DFT results

1. SrIrIn₂ (space group Cmcm): DFT (r2SCAN) density 8.71 g/cm³, energy above competing phases -46 meV/atom, cohesive energy 3.96 eV/atom, states at Fermi level 0.49 per eV per atom
2. CeCo₂Ge₂ (space group I4/mmm): DFT-PBE largest atomic moment 0.57 μB, magnetisation 0.06 T, size of the spin polarisation at Fermi level 2 %
3. Mg₅N₂TeBr₂ (space group I4/mmm): r2SCAN+rVV10 shear modulus 28 GPa, Young's modulus 67 GPa
4. BeHF (space group P4̄): r2SCAN+rVV10 magnetic moment 0.0 μB per atom
5. CsCuO (space group Cmcm): hybrid DFT (HSE06) calculated band gap 2.4 eV
6. α-Mg₃Sb₂: r2SCAN+rVV10 volume 26 Å³ per atom; vs lab value: volume = 26.18 Å³/atom (diffraction)
7. Ca2Fe2O5 (space group C2): r2SCAN+U+rVV10 largest atomic moment 3.64 μB, magnetisation 0.00 T, lead of parallel spins over the best other order -213 meV per magnetic atom; vs lab value: Ca2Fe2O5 (Pnma): ordered moment = 4.5 μB (for Fe, 4.2 K)
8. Li2O2 (space group P21/c): the RPA on the volume (on PBEsol's orbitals) volume by the RPA 8.76 Å³ per atom; vs lab value: Li2O2 (P63/mmc): volume = 8.37 Å³/atom (diffraction)
9. EuWB4 (space group Cmmm): DFT (r2SCAN) shear modulus 180 GPa, Young's modulus 417 GPa
10. BiAl₂AsO₆ (space group P3̄): r2SCAN+rVV10 volume 13 Å³ per atom
11. MnO2H (space group C2/m): DFT (r2SCAN) calculated band gap 1.3 eV
12. RbCrMo₂O₈ (space group P3̄m1): DFT (r2SCAN) formation energy -2.3 eV per atom
13. YBiBr₆ (space group C2/m): r2SCAN+D4 formation energy -1.5 eV per atom
14. Zn(ClO₄)₂ (space group R3̄): r2SCAN+rVV10 magnetic moment 0.0 μB per atom
15. Y₂AlSi₂ (space group Immm): DFT (r2SCAN) calculated band gap 0.0 eV
16. Tl2GeTe5 (space group I4/mcm): DFT-PBE magnetic moment 0.0 μB per atom